Simulation summary

[MEAM (force field)] PdNi2 [Immm], (010)-plane biaxial strain: -2%: volume = 12.3 Å³ per atom
[DFT (PBEsol)] NaCrSe2 [R-3m], +0.75% strain applied along the [1-100] axis: volume = 20.2 Å³ per atom [lab value: unstrained NaCrSe2 (R-3m): volume 20.50 Å³/atom (300 K, diffraction)]
[SevenNet-l3i5 (machine-learned potential)] Mo2NiAl [Fm-3m], at 6 GPa: volume = 14.1 Å³ per atom
[DFT-LDA] CdGeO2Cl2 [Pmm2]: volume = 16.3 Å³ per atom
[DFT (PBE)] L11 PtCo [R-3m] (remark: not the ground state): volume = 13.6 Å³ per atom [lab value: PtCo (P4/mmm): volume 13.34 Å³/atom (diffraction)]
[DFT (PBE)] V6Mn2Fe9B5 [Cm]: volume = 10.3 Å³ per atom
[TPSS] SnSiO4 [P2_1/c], +1% strain applied along the [100] axis: volume = 10.0 Å³ per atom
[DFT (PBE)] Li2PbNP [P4/mmm]: volume = 15.6 Å³ per atom
[r2SCAN meta-GGA] InPS4 [I-4], (100)-plane biaxial strain: +0.75%: volume = 25.2 Å³ per atom [lab value: unstrained InPS4 (I-4): volume 23.87 Å³/atom (diffraction)]
[SevenNet-0 (machine-learned potential)] Co2NiCu2 [Immm]: volume = 11.2 Å³ per atom
[DFT (PBEsol)] half-Heusler NbCoSb [F-43m], (001)-plane biaxial strain: +2.4%: volume = 17.6 Å³ per atom
[r2SCAN meta-GGA] Ge3Si [P-4m2], (100)-plane biaxial strain: -3%: volume = 21.1 Å³ per atom